Be<sub>3</sub>H<sub>4</sub>F<sub>2</sub> (C2) was studied in HSE06, where its volume equals 9 A^3/atom.
When Ca3PN (Pm-3m) is measured, the volume is 21.16 Å³/atom (diffraction). Within r2SCAN, cubic antiperovskite Ca<sub>3</sub>PN is found to have a volume of 21 A^3/atom.
Within r2SCAN, CsRbScF<sub>5</sub> (Pmmm) is found to have a volume of 22 A^3/atom.
Within PBE, ZrOSe (Pnma) is found to have a volume of 17 A^3/atom.
In experiments on BaS (Fm-3m), the volume is 32.58 Å³/atom (diffraction). BaS (P63/mmc) was studied in r2SCAN, where its volume equals 33 A^3/atom.
As measured, CdGeO3 (C2/c) has a volume of 13.41 Å³/atom (diffraction). Within r2SCAN, CdGeO3 (R-3c) is found to have a volume of 10 A^3/atom.
Within r2SCAN, Ca<sub>2</sub>CoOsSi<sub>2</sub> (P-4m2) is found to have a volume of 19 A^3/atom.
LiBiHf<sub>2</sub>O<sub>6</sub> (Pmc2<sub>1</sub>) was studied in r2SCAN, where its volume equals 13 A^3/atom.
Cs<sub>2</sub>AuOF (Cmcm) was studied in HSE06, where its volume equals 35 A^3/atom.
Tm<sub>3</sub>NbO<sub>7</sub> (Amm2) was studied in PBE, where its volume equals 13 A^3/atom.
Within PBE, Nb2IrB2 (Immm) is found to have a volume of 12 A^3/atom.
CH3SeCl3 (C2/m) was studied in r²SCAN+D4, where its volume equals 20 A^3/atom.
In experiments on KHSO4 (Pbca), the volume is 13.95 Å³/atom (diffraction). KHSO4 (P21/c) was studied in r²SCAN+rVV10, where its volume equals 13 A^3/atom.
Within PBE, TaB<sub>3</sub> (R-3m) is found to have a volume of 9 A^3/atom.
Within r2SCAN, TiFe<sub>6</sub>Ga<sub>6</sub> (P6/mmm) is found to have a volume of 14 A^3/atom.
OsBeSi (Fdd2) was studied in r2SCAN, where its volume equals 11 A^3/atom.
ScMg<sub>5</sub>Cu<sub>3</sub> (C222) was studied in r2SCAN, where its volume equals 18 A^3/atom.
Within r2SCAN, BeZrN2 (Cmcm) is found to have a volume of 9 A^3/atom.
Experiment gives Na3WN3 (Cc) a volume of 15.37 Å³/atom (293 K, diffraction). Within r2SCAN, Na<sub>3</sub>WN<sub>3</sub> (Cmc2<sub>1</sub>) is found to have a volume of 15 A^3/atom.
Experiment gives PbBrF (P4/nmm) a volume of 22.10 Å³/atom (diffraction). matlockite-type PbBrF was studied in PBE, where its volume equals 25 A^3/atom.
MgMnF<sub>6</sub> (Fm-3m) was studied in PBE, where its volume equals 14 A^3/atom.
Within r2SCAN, Zr5CAs3 (P63/mcm) is found to have a volume of 17 A^3/atom.
NbCoAs (Pnma) was studied in PBE, where its volume equals 14 A^3/atom.
Within PBE, Rb<sub>2</sub>PtSb<sub>2</sub> (Cmcm) is found to have a volume of 37 A^3/atom.